Calculated properties

According to r2SCAN, on the structure from HSE06, of the electrons alone, at long wavelengths, Sc(CN2)F [Pmmm] has a refractive index from the r2SCAN meta-GGA of 1.897 and a birefringence Δn (r2SCAN) of 0.736.
At the r2SCAN, on the structure from r2SCAN, of the electrons alone level, OsSbS [P21/c] shows a refractive index from the r2SCAN meta-GGA of 4.024 and a birefringence Δn (r2SCAN) of 0.185.
According to r2SCAN, on the structure from r2SCAN, of the electrons alone, at long wavelengths, Ga3 Si6 Tc5 Zn1 [Cc] has a refractive index from the r2SCAN meta-GGA of 4.918 and a birefringence Δn (r2SCAN) of 0.678.
At the r2SCAN, on the structure from HSE06, of the electrons alone, at long wavelengths level, La4(BH4)2(BO3)3(OH) [C2] shows a refractive index from the r2SCAN meta-GGA of 1.826 and a birefringence Δn (r2SCAN) of 0.019.
At the r2SCAN, on the structure from HSE06, of the electrons alone, at long wavelengths level, C1 Ca2 F2 N2 [P2₁/m] shows a refractive index from the r2SCAN meta-GGA of 1.650 and a birefringence Δn (r2SCAN) of 0.263.
According to r2SCAN, on the structure from HSE06, of the electrons alone, at long wavelengths, Al1 F4 Hg1 [C2/m] has a refractive index from the r2SCAN meta-GGA of 1.551 and a birefringence Δn (r2SCAN) of 0.254.
According to r2SCAN, on the structure from r2SCAN+rVV10, of the electrons alone, at long wavelengths, NaF [Cmme] has a refractive index from the r2SCAN meta-GGA of 1.306 and a birefringence Δn (r2SCAN) of 0.007. Experiment gives NaF (Fm-3m) a refractive index of 1.328 (at 486 nm).
At the r2SCAN, on the structure from HSE06, of the electrons alone, at long wavelengths level, Hg2 O5 Si2 [C2] shows a refractive index from the r2SCAN meta-GGA of 1.721 and a birefringence Δn (r2SCAN) of 0.387.
At the r2SCAN, on the structure from r2SCAN, of the electrons alone, at long wavelengths level, ordered In₀.₅Al₀.₅F₂ [I4/mcm] shows a refractive index from the r2SCAN meta-GGA of 1.786 and a birefringence Δn (r2SCAN) of 0.225.
At the r2SCAN, on the structure from HSE06, of the electrons alone, at long wavelengths level, CdAs2 [I4122] shows a refractive index from the r2SCAN meta-GGA of 3.509 and a birefringence Δn (r2SCAN) of 0.334. Measurements on it find a size of the birefringence of 0.3 (at 10000 nm, optically positive, infrared dispersion of the refractive indices).
According to r2SCAN, on the structure from HSE06, of the electrons alone, at long wavelengths, As1 Cu1 Te2 [P3m1] has a refractive index from the r2SCAN meta-GGA of 6.142 and a birefringence Δn (r2SCAN) of 2.046.
According to r2SCAN, on the structure from r2SCAN+rVV10, of the electrons alone, at long wavelengths, As1 O3 Sb1 [Pca2₁] has a refractive index from the r2SCAN meta-GGA of 2.068 and a birefringence Δn (r2SCAN) of 0.193.